First-principles data

GGA-PBEsol predicts that WTi₃O₈ (P2/m, monoclinic) (at 5 GPa) has a cell volume per atom of 10.4 Å³/atom.
GGA-PBE predicts that Ge3Hf3N8 (P-6) has a cell volume per atom of 14.9 Å³/atom.
MACE-MPA-0 (machine-learned potential) gives DyNbS₄ (I4̄m2, tetragonal) (at 1 GPa) a cell volume per atom of 25.3 Å³/atom.
GGA-PBEsol predicts that TaWN₂ (P6̄m2, hexagonal) has a cell volume per atom of 10.4 Å³/atom.
In experiments on unstrained ScCuO2 (P63/mmc), the volume is 12.78 Å³/atom (11 K, diffraction). r²SCAN gives 2H-ScCuO₂ (P6₃/mmc, hexagonal) (-2.4% isotropic strain within the (101̄0) plane) a cell volume per atom of 12.4 Å³/atom.
In the lab, AuIn2 (Fm-3m) shows a volume of 22.91 Å³/atom (diffraction). PET-MAD-S 1.6 (machine-learned potential) gives fluorite-type AuIn₂ a cell volume per atom of 23.7 Å³/atom.
LDA gives Ga3AlO6 (Cm) a cell volume per atom of 10.0 Å³/atom.
GGA-PBE gives HfZrCN (P6̄m2, hexagonal) a cell volume per atom of 12.4 Å³/atom.
GFN1-xTB (tight binding) gives ordered MoSe₁.₂₅S₀.₇₅ (Cm, monoclinic) (ε_[010] = +0.5%, uniaxial) a cell volume per atom of 19.3 Å³/atom.
GGA-PBEsol predicts that In₂GaAs₃ (I4̄m2, tetragonal) (+1.2% isotropic strain within the (001) plane) has a cell volume per atom of 26.6 Å³/atom.
MACE-MPA-0 (machine-learned potential) gives YPdTlO4 (I4mm) a cell volume per atom of 13.4 Å³/atom.
When unstrained NaNbO3 (Pbcm) is measured, the volume is 11.92 Å³/atom (diffraction). SevenNet-0 (machine-learned potential) predicts that NaNbO3 (R3m) (+0.75% biaxial strain in the (0001) plane) has a cell volume per atom of 13.2 Å³/atom.
SevenNet-l3i5 (machine-learned potential) predicts that Fe₃NiSi (P2₁3, cubic) (+1.2% isotropic strain within the (001) plane) has a cell volume per atom of 11.5 Å³/atom.
PET-OMat-S (machine-learned potential) predicts that CoRh4Al5 (P4/m) has a cell volume per atom of 13.2 Å³/atom.
In experiments on unstrained CuGaSe2 (I-42d), the volume is 21.76 Å³/atom (293 K, diffraction). PET-OMAD-S+D3(BJ) (machine-learned potential) gives chalcopyrite CuGaSe₂ (I4̄2d, tetragonal) (ε_[001] = +1%, uniaxial) a cell volume per atom of 20.8 Å³/atom.
GGA-PBE gives PbAs₂Sb₂O₉ (I4/mmm, tetragonal) (at 10 GPa) a cell volume per atom of 12.0 Å³/atom.